According to PBE+D3, chalcopyrite copper indium telluride has a mean atomic volume of 30.5 Å3/atom. Experiment gives it a volume of 29.33 Å³/atom (diffraction).